First-principles data

Task: estimate the PBE result for SnZr2SiO8 in Cmm2.
Answer: electron effective mass m* 1.42 m0

Q: What does PBEsol give for monoclinic ScInAlN3 in Cm?
A: The cell parameter a is 17.78 angstrom, the lattice parameter b is 3.373 angstrom, the length of lattice vector c is 5.280 angstrom, the density is 4.797 g cm⁻³, the ⟨dNN⟩ is 2.000 angstrom and the β (conventional cell) is 90.19 °.

Q: What does r2SCAN give for tetragonal GeSiCSn in P-4m2?
A: The electronic DOS in a window of about ±0.2 eV centered on the Fermi energy is 0.207 states/eV per atom.

Task: estimate the LDA result for Au2S in Pn-3m (at 1.5 GPa).
Answer: calculated min. direct gap 1.919 eV

Task: estimate the PBE result for rhombohedral AuAgHg6 in R-3m.
Answer: calculated Eg 0.00 eV

Q: What does TPSS give for orthorhombic platinum monoboride in Pnma (on the lattice of CoB)?
A: The electronic DOS in a window of about ±0.2 eV centered on the Fermi energy is 0.214 states/eV per atom.

Q: What does r2SCAN+D3(BJ) give for trigonal Sc2InN3 in P-3m1?
A: The calculated min. direct gap is 2.483 eV.

Task: estimate the GW (G0W0@PBE) result for cubic zinc telluride in F-43m.
Answer: calculated min. direct gap 1.990 eV
Experiment gives it a band gap of 2.25 eV (zinc blende).

Task: estimate the rev-vdW-DF2 result for rhombohedral Ge2InGaTe5 in R3m.
Answer: electronic DOS in a window of about ±0.2 eV centered on the Fermi energy 0.298 states/eV per atom

Q: What does SevenNet-l3i5 (machine-learned potential) give for scheelite sodium perrhenate (on the lattice of AgReO4)?
A: The bulk modulus B is 21 GPa.

Q: What does PET-MAD-S 1.6 (machine-learned potential) give for monoclinic Pd2SiGe in P21 (-2% uniaxial strain along [010])?
A: The volume is 15.4 Å³/atom.

Task: estimate the PBEsol result for hexagonal HfTaN2 in P-6m2 (+1.5% uniaxial strain along [0001], other dimensions held).
Answer: ⟨dNN⟩ 2.218 angstrom, shortest N–X distance (X in the first shell) 2.203 angstrom and d_max from N to its first coordination shell 2.263 angstrom

Q: What does PBEsol give for orthorhombic Ga2AsCl in Pmn21 (+2% biaxial strain in the (001) plane)?
A: The calculated Eg is 0.60 eV.

Q: What does LDA (VWN) give for tetragonal MnFe2Pd9 in P4/mmm?
A: The net spin moment is 1.09 μB per atom.

Task: estimate the PET-OMat-S (machine-learned potential) result for rutile iridium oxide (remark: without LO-TO splitting).
Answer: top zone-centre optical mode 722 cm^-1
In the lab, it shows a highest zone-centre phonon of 752 cm⁻¹ (rutile, A1g, highest of Raman-active modes only, Raman scattering).

Task: estimate the PBE result for LiF in Fm-3m (remark: without LO-TO splitting).
Answer: top zone-centre optical mode 275 cm^-1
Experiment gives LiF (Fm-3m) a highest zone-centre phonon of 305.2 cm⁻¹.

Q: What does PET-OMat-S (machine-learned potential) give for tetragonal Mn2PtNi9 in P4/mmm?
A: The volume is 11.6 Å³/atom.

Task: estimate the HSE06@PBE result for tetragonal CsAgO in I4/mmm.
Answer: calculated min. direct gap 2.951 eV

Q: What does r2SCAN give for orthorhombic WTiO4 in Pmn21 (+1% biaxial strain in the (001) plane)?
A: The electronic DOS in a window of about ±0.4 eV centered on the Fermi energy is 0.417 states/eV per atom, the strain energy is 1.812 meV atom⁻¹ and the average in-plane stress (tensile positive) is 2.854 GPa.

Q: What does revPBE give for B2 ScCu in Pm-3m?
A: The calculated Eg is 0.00 eV.
In experiments on it, the band gap is 0 eV (CsCl type, a metal, no gap).

Task: estimate the LDA (VWN) result for trigonal Nb4S5Se3 in P3m1 (+3% biaxial strain in the (0001) plane) (remark: doubtful).
Answer: electronic DOS in a window of about ±0.4 eV centered on the Fermi energy 0.730 states/eV per atom

Task: estimate the LDA result for orthorhombic Ta2CrC3 in Immm (+2% biaxial strain in the (001) plane).
Answer: net spin moment 0.29 μB per atom

Task: estimate the PBEsol result for Y2CoNiO6 in P4mm (on the lattice of Bi2CoNiO6).
Answer: electronic DOS in a window of about ±0.2 eV centered on the Fermi energy 0.408 states/eV per atom, spin polarization ratio near the Fermi energy -45.11 % and maximum site-projected spin moment 0.700 μ_B

Q: What does PBEsol give for orthorhombic barium zinc fluoride in Cmc21 (+1% uniaxial strain along [100])?
A: The calculated Eg is 4.63 eV.